First-principles data

ordered Zr0.25Hf0.75Si (Pm, monoclinic), on the lattice of ZrTi3Si4 / LDA / near-Fermi-level density of states (DOS, window half-width ≈ 0.2 eV) 0.227 states/eV per atom
Na2Te (P63/mmc) / PBE+D4 / calculated electronic band gap 1.0 eV
Mg2La (Immm, orthorhombic) / PET-MAD-S 1.6 (machine-learned potential) / energy relative to the Cmcm phase -67.79 meV atom⁻¹
NbWSe4 (P-3m1, trigonal), -2.4% biaxial strain in the (0001) plane, other dimensions held / rev-vdW-DF2 / near-Fermi-level density of states (DOS, window half-width ≈ 0.4 eV) 0.439 states/eV per atom / strain-induced change in total energy 17.10 meV atom⁻¹ / mean in-plane stress σ∥ (positive = tensile) -5.468 GPa
2H-SiC, -0.8% biaxial strain in the (10-10) plane / revTPSS / CBM effective mass 0.34 m₀; vs observed: unstrained SiC (α, P63mc): electron mass 0.6 m_e (averaged effective mass)
Na2La2Sn3O10 (I4/mmm) / r²SCAN / formation energy from the elements -2.3 eV atom⁻¹
Ti3VSi2Ge2 (Pmmm, orthorhombic), at 8 GPa / PBE / minimum optical phonon frequency ω_min at the Γ point (imaginary modes negative) 71.04 cm-1
SnSiO4 (Fmmm) / rigid-ion Morse (force field) / B0 89 GPa
beta-GaSe, +2.4% biaxial strain in the (0001) plane / HSE06 / calculated minimum direct band gap 1.127 eV; vs observed: unstrained GaSe (P63/mmc): smallest direct gap 1.97 eV (powder, diffuse reflectance)
TaTi2Al6 (C222, orthorhombic), at 10 GPa / PET-MAD-S 1.6 (machine-learned potential) / volume 15 Å3/atom
In2SbBi (P21/m, monoclinic) / PBEsol / shortest Bi nearest-neighbour distance 3.091 Å / first-shell Bi bond distance (max.) 3.106 Å
In2GaAs2Sb (Imm2, orthorhombic) / LDA / formation energy from the elements -0.2 eV atom⁻¹
ordered Si0.5Ge0.25Sn0.25 (P3m1, trigonal), +3% biaxial strain in the (0001) plane / r²SCAN / volume 26 Å3/atom
sphalerite (ZnS), +0.75% biaxial strain in the (110) plane / PBEsol (remark: without LO-TO splitting) / top zone-centre optical mode 277 cm-1; vs observed: unstrained ZnS (F-43m): highest zone-centre phonon 277.5 cm⁻¹ (16 K, Raman scattering)
KNaGa2O4 (P-1) / PBE (remark: doubtful: it includes the strain energy of another functional's geometry) / formation energy from the elements -1.7 eV atom⁻¹
Li2Ca4AgCd (R-3m, rhombohedral) / PBEsol / crystal density 3.046 g/cc / mean distance to the closest neighbouring atom 3.228 Å / unit-cell edge length a 5.343 Å / cell parameter along the c axis 26.09 Å / average nearest-neighbor distance at the 8-coordinate Ag site 3.237 Å